Calculated properties

Sb2STeSe (space group P2/m) was studied in rVV10, where its volume per atom equals 29.1 Å³/atom.
Within PET-MAD-S 1.6 (machine-learned potential), Hf4AuGaN2 (space group P-6m2) is found to have a single-crystal elastic constant C44 of 91.45 GPa, a polycrystalline Poisson's ratio ν (Hill average) of 0.261, a polycrystalline longitudinal sound velocity of 4.553 km s⁻¹, a vt (polycrystal) of 2.589 km s⁻¹ and a θD from elastic constants of 342.7 K.
LiTiIrSn (space group F-43m) was studied in PET-OMAD-S (machine-learned potential), where its polycrystalline longitudinal sound velocity equals 4.715 km s⁻¹, its vt (polycrystal) equals 2.385 km s⁻¹ and its θD from elastic constants equals 321.1 K.
BiSn4Mg2As3 (space group Cm) was studied in DFT-PBEsol, where its DOS within ~0.4 eV of EF equals 0.331 states/eV per atom.
Sn4Ge7Si (space group P3m1) (-3% biaxial strain in the (0001) plane, other dimensions held) was studied in MS2 (remark: doubtful), where its DOS within ~0.4 eV of EF equals 0.172 states/eV per atom.
MoMn3 (space group Immm) was studied in DFT-PBEsol, where its lowest optical-branch frequency at the BZ center (negative for an imaginary mode) equals 140.5 1/cm.
Within DFT-r2SCAN, ZrTiN2 (space group Pmma) is found to have a volume per atom of 10.9 Å³/atom.
Within N12-SX, Al3P2As (space group P3m1) (at 1 GPa) is found to have a calculated band gap Eg of 2.11 eV.
ordered In0.5Al0.5As0.5Sb0.5 (space group Pmm2) (-3.6% biaxial strain in the (100) plane, other dimensions held) was studied in DFT-HSE06, where its calculated band gap Eg equals 1.18 eV.
Within DFT-r2SCAN, NiY2Ge (space group Amm2) is found to have a DOS within ~0.2 eV of EF of 0.631 states/eV per atom and an average vF of 2.860 10⁵ m/s.
ordered W0.5Mo0.5Pt (space group I4/mmm) was studied in DFT-r2SCAN, where its DOS within ~0.2 eV of EF equals 0.719 states/eV per atom, its average vF equals 4.015 10⁵ m/s, its ħω_p (directional average) equals 5.167 eV, its intraband plasma frequency ωp (E ∥ ab) equals 5.064 eV, its Drude plasma energy ħω_p along the c axis equals 5.369 eV and its bulk resistivity × MFP, directional mean equals 9.541 10⁻¹⁶ Ω m².
Within DFT-r2SCAN, ordered In0.2Ga0.4Al0.4Sb (space group Cm) is found to have a volume per atom of 30.3 Å³/atom.
Within PBEsol+DMFT, VNi2Si2 (space group I4/mmm) (on the lattice of TaNi2Si2) is found to have a calculated band gap Eg of 0.00 eV.
Within DFT-HSE06, Ni2ZnCa2 (space group Immm) (+1.6% biaxial strain in the (100) plane) is found to have a lowest optical-branch frequency at the BZ center (negative for an imaginary mode) of 91.25 1/cm.
Ruddlesden-Popper distrontium titanate (+0.5% biaxial strain in the (110) plane) was studied in DFT-r2SCAN, where its calculated Eg (direct) equals 2.611 eV.
Al3WHf2 (space group R-3m) (+3% uniaxial strain along [0001]) was studied in LDA (VWN), where its DOS within ~0.2 eV of EF equals 0.679 states/eV per atom.
TiCsO6Br (space group P312) was studied in MACE-MPA-0 (machine-learned potential) (remark: without LO-TO splitting), where its ω_max(Γ) equals 621 1/cm.
HfTaTi2N4 (space group Cmmm) was studied in rSCAN, where its DOS within ~0.2 eV of EF equals 0.417 states/eV per atom.
ordered Mo0.5W0.5S3 (space group P4cc) was studied in HSE06+D3, where its volume per atom equals 24.0 Å³/atom.
LiIn2PS2 (space group I-4m2) was studied in GAM, where its formation energy per atom equals -0.56 eV per atom.
ordered BeCdSe0.5S1.5 (space group Pm) was studied in DFT-HSE06, where its calculated Eg (direct) equals 3.039 eV.
SnAg4Au (space group Pm) was studied in DFT-PBEsol, where its volume per atom equals 17.8 Å³/atom.
Cs2AuCl (space group Fm-3m) was studied in DFT-HSE06, where its calculated band gap Eg equals 3.83 eV.
Within SevenNet-l3i5 (machine-learned potential), zinc aluminum selenide (space group P-42m) is found to have a volume per atom of 24.6 Å³/atom. As measured, ZnAl2Se4 (I-4) has a volume of 23.58 Å³/atom (diffraction).
ordered Cs0.5Rb0.5HS (space group Pm) was studied in DFT-PBEsol, where its lowest optical-branch frequency at the BZ center (negative for an imaginary mode) equals 16.46 1/cm.
Within DFT (LDA), Zn5MgO6 (space group P31m) is found to have an electron effective mass of 0.20 m_e.
Within SevenNet-0 (machine-learned potential), Nb11Os (space group Immm) is found to have a VRH shear modulus G of 12.83 GPa, a Young's modulus (Voigt–Reuss–Hill average) of 37.63 GPa, a polycrystalline Poisson's ratio ν (Hill average) of 0.467, a polycrystalline longitudinal sound velocity of 4.698 km s⁻¹, a vt (polycrystal) of 1.169 km s⁻¹ and a θD from elastic constants of 152.0 K.
Within SG4, CsIn4I5 (space group I4/m) is found to have a mean electronic dielectric constant ε∞ of 5.724 and a n∞ (orientational average) of 2.393.
Sn2Sb2Te5 (space group P-3m1) was studied in r²SCAN+rVV10, where its volume per atom equals 32.4 Å³/atom.
Within TM, YMgNO (space group P4/mmm) is found to have a formation energy per atom of -2.17 eV per atom.
ReMo2SSe5 (space group Cm) (-2.4% biaxial strain in the (001) plane) was studied in r²SCAN+D3(BJ), where its volume per atom equals 19.2 Å³/atom.
Within AM05, Zn4AgAu3 (space group R-3m) (at 20 GPa) is found to have a DOS within ~0.2 eV of EF of 0.217 states/eV per atom.